PBE+D3(BJ) gives In4Te2SeS (P3m1, no. 156) ((0001) biaxial strain, ε = -2%) (remark: without LO-TO splitting) a maximum zone-center phonon frequency (no LO-TO splitting) of 244 1/cm.

r2SCAN+rVV10 gives In2AuCo (Cmmm, no. 65) ((100) biaxial strain, ε = +3%) a magnetization M of 0.4 μB per atom.

Experimentally, unstrained BaTiO3 (Pm-3m) has a band gap of 3.41 eV (thermal gap from high-temperature equilibrium conductivity (above 600 C), conductivity minimum vs PO2). GW (G0W0 from PBE) predicts that cubic BaTiO3 (Pm-3m) (+1.2% biaxial strain in the (001) plane) has a calculated band gap of 2.9 eV.

LAK predicts that Mo3TaN4 (P-3m1, no. 164) has a volume of 10 Å³/atom.

SevenNet-l3i5 (machine-learned potential) gives ZnMgO2 (P3m1, no. 156) ((0001) biaxial strain, ε = -1.5%) a volume of 12 Å³/atom.

GGA-PBE predicts that TiHfO4 (P-4m2, no. 115) (lattice fixed to that of HfZrO4) has a calculated direct band gap of 2.248 eV.

GGA-PBEsol predicts that Mo2CrTi3N6 (P-6, no. 174) has a volume of 10 Å³/atom.

GGA-PBE predicts that Si2CGe (P3m1, no. 156) ([11-20], [1-100] shear strain component = +3%) has a calculated band gap of 0.0 eV.

Experiment gives PtCo (P4/mmm) an ordered moment of 1.7 μB (for Co, on a powder). r²SCAN predicts that fct PtCo has a mean density of states in a window of roughly ±0.2 eV centred on EF of 0.757 states/eV per atom, a Fermi velocity averaged over the Fermi surface of 4.563 10⁵ m/s, a spin polarization near the Fermi level of -60.72 % and a max. atomic spin moment ms of 2.202 μB.

r²SCAN gives ScBe5 (P6/mmm, no. 191) ((0001) biaxial strain, ε = -1%) a (0001) out-of-plane strain of 0.361 %.

GGA-PBEsol predicts that LiNbO3-type FeInO3 (remark: not the ground state) has a mean density of states in a window of roughly ±0.2 eV centred on EF of 0.723 states/eV per atom, a spin polarization near the Fermi level of -66.74 % and a max. atomic spin moment ms of 2.711 μB.

PBE+U gives Rb3TiF7 (P4/mbm) a calculated band gap of 3.3 eV.

AM05 predicts that CuPt7 (Fm-3m) has a calculated band gap of 0.0 eV.

GGA-PBEsol gives MgTi (R-3m, no. 166) (remark: doubtful) a mean density of states in a window of roughly ±0.2 eV centred on EF of 0.761 states/eV per atom.

GGA-PBE predicts that Ni8BaP4 (I4/m, no. 87) has a volume of 14 Å³/atom.

GFN1-xTB (tight binding) predicts that 4H-Ge ((0001) biaxial strain, ε = +2.4%) has a lowest optical phonon frequency at Γ (imaginary shown as negative) of 42.45 1/cm.

MACE-MPA-0 (machine-learned potential) predicts that HgCs2F4 (I4/mmm, no. 139) has a volume of 24 Å³/atom.

GGA-PBEsol gives Sc4Al3N7 (R-3m) (+1% biaxial strain in the (0001) plane) an electron effective mass of 0.33 mₑ.

r²SCAN predicts that a freestanding sheet of Bi3GaIn2S9 (remark: doubtful) has an electron affinity (EA) of 4.8 eV.

AM05 predicts that Ni8NbTa3 (P3m1, no. 156) ([0001], [1-100] shear strain component = +1.5%) has a mean density of states in a window of roughly ±0.4 eV centred on EF of 1.274 states/eV per atom.

GGA-PBEsol predicts that α-Ti (ε_[0001] = +0.75%, uniaxial) (remark: without LO-TO splitting) has a maximum zone-center phonon frequency (no LO-TO splitting) of 185 1/cm.

rSCAN predicts that Fe2MnNi2 (I4mm) has a magnetization M of 2.0 μB per atom.

In experiments on unstrained HfO2 (monoclinic, P21/c), the band gap is 5.8 eV. GW (G0W0 from PBE) predicts that HfO2 (P4_2/nmc, no. 137) (ε_[001] = +2%, uniaxial) has a calculated band gap of 6.2 eV.

MACE-MPA-0 (machine-learned potential) gives In8P3NAs4 (R3m, no. 160) a volume of 26 Å³/atom.

In the lab, MgTe (P63mc) shows a volume of 32.42 Å³/atom (diffraction). r²SCAN gives MgTe (Fm-3m) a volume of 26 Å³/atom.

GLLB-SC gives SnGeSeTe (Pmn2_1, no. 31) a calculated band gap of 0.6 eV.

LDA predicts that cubic CsO4Cl (F-43m, no. 216) ((001) biaxial strain, ε = +2.4%) has a calculated direct band gap of 5.548 eV.

vdW-DF2 predicts that TiPBr (P-6m2, no. 187) ((0001) biaxial strain, ε = -1.5%) has an elastic strain energy of 4.813 meV/atom and a mean in-plane stress (negative in compression) of -2.065 GPa.

LDA gives MnC2O6 (P2_1/c, no. 14) (ferromagnetic order) (remark: doubtful: it includes the strain energy of another functional's geometry) a formation energy from the elements of -1.6 eV per atom.

In experiments on GeO2 (rutile, P42/mnm) at ambient pressure, the band gap is 4.68 eV. r²SCAN gives β-quartz GeO2 (pressurized to 6 GPa) a calculated band gap of 3.8 eV.

PET-MAD-S 1.6+D3(BJ) (machine-learned potential) gives cubic ZrBaO3 ((001) biaxial strain, ε = -1.5%) an elastic strain energy of 7.856 meV/atom and a mean in-plane stress (negative in compression) of -5.875 GPa.

LDA predicts that GaIn3N4 (P6_3mc, no. 186) ((10-10) plane strained biaxially by +2%, remaining dimensions unchanged) has a mean nearest-neighbor separation of 2.033 Å, a minimum first-shell coordination distance d_min of Ga of 1.955 Å and a maximum distance from Ga to its first-shell neighbors of 1.981 Å.